Simulation summary

r2SCAN meta-GGA predicts that Ta4MoFe (P4/mmm) has a volume of 16 Å³/atom.
r2SCAN meta-GGA gives the Li3Ir3In2 (112) surface (P-4m2, No. 115) an adsorption energy of whole CH4 in r2SCAN of -0.12 eV.
r2SCAN meta-GGA predicts that the Ti4TaGe3 (111) surface (I4/mcm, No. 140) has a work function of 4.2 eV.
a hydrogen-like model (on r2SCAN's band mass) predicts that H_i in ordered Hg0.25Zn0.75O (Pmn21, No. 31) (remark: a hydrogen-like estimate) has a defect's donor level, below the conduction-band bottom of 0.01 eV and a defect's deepest level, from the nearer band edge of 0.01 eV.
a search for surface states (r2SCAN) gives Al2S3 (R-3c, No. 167) a calculated part of the gap that surface states fill of 0.60 eV, a calculated reach of filled surface states into the gap of 0.13 eV and a calculated reach of empty surface states into the gap of 0.47 eV.
r2SCAN meta-GGA predicts that FeCoBe2 (I4/mmm) has a largest atomic moment of 2.62 μB, a magnetisation of 0.00 T and a size of the spin polarisation at Fermi level of 0.00 %.
r2SCAN+rVV10 gives ZnSnP2 (P-3m1, No. 164) a surface energy of the lowest termination of the easiest face of 0.21 J/m² and a work function of the lowest termination of the easiest face of 5.99 eV.
r2SCAN meta-GGA predicts that KU2S2F4 (I4/mmm, No. 139) has a volume of 17 Å³/atom.
r2SCAN+rVV10 predicts that Hf12PdZn4Bi2 (Cmmm, No. 65) has a calculated band gap of 0.0 eV.
r2SCAN+rVV10 predicts that the CdS (11-22) surface (P63/mmc, No. 194) (remark: perhaps lowered by a distortion) has a surface energy of 0.9 J/m2.
r2SCAN meta-GGA predicts that Lu15In4ZrN20 (R3m, No. 160) has a bulk modulus of 191 GPa.
r2SCAN meta-GGA gives Re2GaAlSi2 (P4mm, No. 99) a volume of 14 Å³/atom.
r2SCAN meta-GGA predicts that MgGa4SnTe4I4 (P3m1, No. 156) has a bulk modulus of 15 GPa.
r2SCAN+rVV10 predicts that Ti3SnO8 (P2, No. 3) has a shear modulus of 93 GPa and a Young's modulus of 246 GPa.
r2SCAN meta-GGA gives the willemite-type Zn2GeO4 (21-31) surface an ionization energy of 6.8 eV.
r2SCAN meta-GGA gives the (01-11) surface of Ni2GaAlSi (P3m1) (remark: on the Al side of (01−11), next to Al and Ni) an energy of H2's fragments side by side in r2SCAN of -0.18 eV.
r2SCAN+rVV10 predicts that Bi4As2Se3 (P-3m1, No. 164) has a volume of 28 Å³/atom.
r2SCAN meta-GGA gives MgAg3 (I4/mmm, No. 139) a volume of 17 Å³/atom. In experiments on MgAg3 (Pm-3m), the volume is 17.34 Å³/atom (diffraction).
a fit to the RPA's screening (on r2SCAN's bands) predicts that LiGaO2 (Pnma) has an inverse range of the screening of 1.49 Å⁻¹.
r2SCAN+rVV10 gives SrSiO3 (Cmcm, No. 63) a net magnetic moment of 0.0 μB/atom.
r2SCAN meta-GGA gives rutile HfO2 a hole self-trapping energy of 0.31 eV and a depth of the self-trapped hole's level of 1.48 eV.
r2SCAN meta-GGA predicts that CoTiTa3O10 (P42nm, No. 102) has a bulk modulus of 201 GPa.
r2SCAN meta-GGA gives Na2SrC3 (I4/mmm, No. 139) a net magnetic moment of 0.0 μB/atom.
r2SCAN+rVV10 predicts that GaCl2F (P-1, No. 2) has a shear modulus of 18 GPa and a Young's modulus of 43 GPa.